{"formula": "Li5La2Ni2N4", "sg": "I4/mmm", "xc": "PBE", "highest magnetic moment on any atom [Bohr magnetons]": 0.37, "μ_0M [T]": 0.06, "absolute DOS spin polarization at E_F [%]": 100, "E(lowest non-FM order) − E(FM) [meV per magnetic atom]": 2}
{"formula": "Np2Mo3Si4", "sg": "P21/c", "xc": "r2SCAN", "highest magnetic moment on any atom [Bohr magnetons]": 3.39, "μ_0M [T]": 0.52, "absolute DOS spin polarization at E_F [%]": 5, "E(lowest non-FM order) − E(FM) [meV per magnetic atom]": 16}
{"formula": "Ba4ZnTiOs2O12", "sg": "P4/mmm", "xc": "r2SCAN", "highest magnetic moment on any atom [Bohr magnetons]": 1.16, "μ_0M [T]": 0.00, "absolute DOS spin polarization at E_F [%]": 100, "E(lowest non-FM order) − E(FM) [meV per magnetic atom]": -67}
{"formula": "Mg2CrF6", "sg": "Pmn21", "xc": "r2SCAN+rVV10", "highest magnetic moment on any atom [Bohr magnetons]": 3.12, "μ_0M [T]": 0.00, "E(lowest non-FM order) − E(FM) [meV per magnetic atom]": -7}
{"formula": "PdF2", "sg": "I41/amd", "xc": "r2SCAN", "highest magnetic moment on any atom [Bohr magnetons]": 1.32, "μ_0M [T]": 0.00, "E(lowest non-FM order) − E(FM) [meV per magnetic atom]": -161}
{"formula": "Zn2VMoO6", "sg": "R3", "xc": "r2SCAN", "highest magnetic moment on any atom [Bohr magnetons]": 1.43, "μ_0M [T]": 0.34, "absolute DOS spin polarization at E_F [%]": 100, "E(lowest non-FM order) − E(FM) [meV per magnetic atom]": 21}
{"formula": "NaCo3O6", "sg": "Cmcm", "xc": "r2SCAN+U", "highest magnetic moment on any atom [Bohr magnetons]": 1.04, "μ_0M [T]": 0.00, "E(lowest non-FM order) − E(FM) [meV per magnetic atom]": -17}
{"formula": "SrMnSb2", "sg": "Pnma", "xc": "r2SCAN", "highest magnetic moment on any atom [Bohr magnetons]": 4.16, "μ_0M [T]": 0.00, "absolute DOS spin polarization at E_F [%]": 0.0, "E(lowest non-FM order) − E(FM) [meV per magnetic atom]": -327, "observed": "ordered moment 4 μB (orthorhombic Pnma, single crystal, for Mn, 80 K, single-crystal neutron diffraction)"}
{"formula": "Li4CoFe3O8", "sg": "C2/m", "xc": "r2SCAN+U", "highest magnetic moment on any atom [Bohr magnetons]": 4.00, "μ_0M [T]": 1.53, "E(lowest non-FM order) − E(FM) [meV per magnetic atom]": 1}
{"formula": "U2TaC3", "sg": "P-3m1", "xc": "r2SCAN", "highest magnetic moment on any atom [Bohr magnetons]": 0.97, "μ_0M [T]": 0.00, "absolute DOS spin polarization at E_F [%]": 0.0, "E(lowest non-FM order) − E(FM) [meV per magnetic atom]": -28}
{"formula": "BaCuO2", "sg": "Pnma", "xc": "r2SCAN", "highest magnetic moment on any atom [Bohr magnetons]": 0.56, "μ_0M [T]": 0.00, "E(lowest non-FM order) − E(FM) [meV per magnetic atom]": -3.8}
{"formula": "GdLuSc2Al4", "sg": "P4/mmm", "xc": "r2SCAN", "highest magnetic moment on any atom [Bohr magnetons]": 7.26, "μ_0M [T]": 0.50, "absolute DOS spin polarization at E_F [%]": 13, "E(lowest non-FM order) − E(FM) [meV per magnetic atom]": 2}
{"formula": "ScMn3B2", "sg": "P6/mmm", "xc": "r2SCAN", "highest magnetic moment on any atom [Bohr magnetons]": 2.16, "μ_0M [T]": 1.05, "absolute DOS spin polarization at E_F [%]": 3, "E(lowest non-FM order) − E(FM) [meV per magnetic atom]": 51}
{"formula": "MgMn6Sn6", "sg": "P6/mmm", "xc": "r2SCAN", "highest magnetic moment on any atom [Bohr magnetons]": 3.78, "μ_0M [T]": 0.00, "absolute DOS spin polarization at E_F [%]": 0.0, "E(lowest non-FM order) − E(FM) [meV per magnetic atom]": -8, "observed": "ordered moment 2.32 μB (powder, for Mn, 2 K, neutron diffraction)"}
{"formula": "LiV2H6", "sg": "I4/mmm", "xc": "r2SCAN", "highest magnetic moment on any atom [Bohr magnetons]": 1.16, "μ_0M [T]": 0.00, "absolute DOS spin polarization at E_F [%]": 0.0, "E(lowest non-FM order) − E(FM) [meV per magnetic atom]": -114}
{"formula": "EuMo6S8", "sg": "R-3", "xc": "PBE", "highest magnetic moment on any atom [Bohr magnetons]": 6.60, "μ_0M [T]": 0.27, "absolute DOS spin polarization at E_F [%]": 33, "E(lowest non-FM order) − E(FM) [meV per magnetic atom]": 0.0}
{"formula": "CsMn2P2", "sg": "I4/mmm", "xc": "PBE", "highest magnetic moment on any atom [Bohr magnetons]": 1.76, "μ_0M [T]": 0.39, "absolute DOS spin polarization at E_F [%]": 67, "E(lowest non-FM order) − E(FM) [meV per magnetic atom]": 0.0, "observed": "ordered moment 2.94 μB (for Mn, 3.5 K, neutron powder diffraction)"}
{"formula": "Cr2OsO6", "sg": "P42/mnm", "xc": "r2SCAN+rVV10", "highest magnetic moment on any atom [Bohr magnetons]": 2.15, "μ_0M [T]": 0.00, "absolute DOS spin polarization at E_F [%]": 0.0, "E(lowest non-FM order) − E(FM) [meV per magnetic atom]": -32.9}
{"formula": "Na3MgNi4O8", "sg": "C2/m", "xc": "r2SCAN", "remark": "the magnetic order is undecided", "highest magnetic moment on any atom [Bohr magnetons]": 1.64, "μ_0M [T]": 0.38, "E(lowest non-FM order) − E(FM) [meV per magnetic atom]": 0.0}
{"formula": "ZnMnSe2", "sg": "Pmc21", "xc": "r2SCAN+rVV10", "highest magnetic moment on any atom [Bohr magnetons]": 4.22, "μ_0M [T]": 0.00, "E(lowest non-FM order) − E(FM) [meV per magnetic atom]": -88}
{"formula": "Ca2FeO4", "sg": "P31m", "xc": "r2SCAN+U", "highest magnetic moment on any atom [Bohr magnetons]": 3.29, "μ_0M [T]": 0.00, "E(lowest non-FM order) − E(FM) [meV per magnetic atom]": -6}
{"formula": "EuO(OH)", "sg": "Pmn21", "xc": "r2SCAN+rVV10", "highest magnetic moment on any atom [Bohr magnetons]": 5.97, "μ_0M [T]": 1.52, "E(lowest non-FM order) − E(FM) [meV per magnetic atom]": 3}
{"formula": "NaRu2O4", "sg": "P-1", "xc": "r2SCAN+rVV10", "highest magnetic moment on any atom [Bohr magnetons]": 0.97, "μ_0M [T]": 0.00, "E(lowest non-FM order) − E(FM) [meV per magnetic atom]": -3}
{"formula": "Cr7Se9Cl3", "sg": "P1", "xc": "r2SCAN", "highest magnetic moment on any atom [Bohr magnetons]": 3.04, "μ_0M [T]": 0.60, "E(lowest non-FM order) − E(FM) [meV per magnetic atom]": 12.3}
{"formula": "ZnWMoO4", "sg": "Ima2", "xc": "r2SCAN+U", "highest magnetic moment on any atom [Bohr magnetons]": 1.70, "μ_0M [T]": 0.00}
{"formula": "CaMnAl", "sg": "Imma", "xc": "r2SCAN", "highest magnetic moment on any atom [Bohr magnetons]": 3.96, "μ_0M [T]": 0.00, "absolute DOS spin polarization at E_F [%]": 0.0, "E(lowest non-FM order) − E(FM) [meV per magnetic atom]": -43.1}
{"formula": "NaVSb", "sg": "Pmma", "xc": "r2SCAN", "highest magnetic moment on any atom [Bohr magnetons]": 2.35, "μ_0M [T]": 0.00, "absolute DOS spin polarization at E_F [%]": 0.0, "E(lowest non-FM order) − E(FM) [meV per magnetic atom]": -12}
{"formula": "SrFe2Se4", "sg": "I4/m", "xc": "r2SCAN", "highest magnetic moment on any atom [Bohr magnetons]": 3.31, "μ_0M [T]": 0.00, "E(lowest non-FM order) − E(FM) [meV per magnetic atom]": -501}
{"formula": "CrAt3", "sg": "P-31c", "xc": "r2SCAN+rVV10", "highest magnetic moment on any atom [Bohr magnetons]": 3.23, "μ_0M [T]": 0.24, "E(lowest non-FM order) − E(FM) [meV per magnetic atom]": 4}
{"formula": "Ra5Ni5F29", "sg": "P1", "xc": "r2SCAN+U", "remark": "the magnetic order is undecided", "highest magnetic moment on any atom [Bohr magnetons]": 0.88, "μ_0M [T]": 0.02, "E(lowest non-FM order) − E(FM) [meV per magnetic atom]": 0.0}
{"formula": "ScIr3B2", "sg": "P-62m", "xc": "r2SCAN", "highest magnetic moment on any atom [Bohr magnetons]": 0.19, "μ_0M [T]": 0.00, "absolute DOS spin polarization at E_F [%]": 0.0, "E(lowest non-FM order) − E(FM) [meV per magnetic atom]": 0.0}
{"formula": "Gd4O4Se3", "sg": "Amm2", "xc": "r2SCAN", "highest magnetic moment on any atom [Bohr magnetons]": 6.86, "μ_0M [T]": 0.00, "E(lowest non-FM order) − E(FM) [meV per magnetic atom]": -6}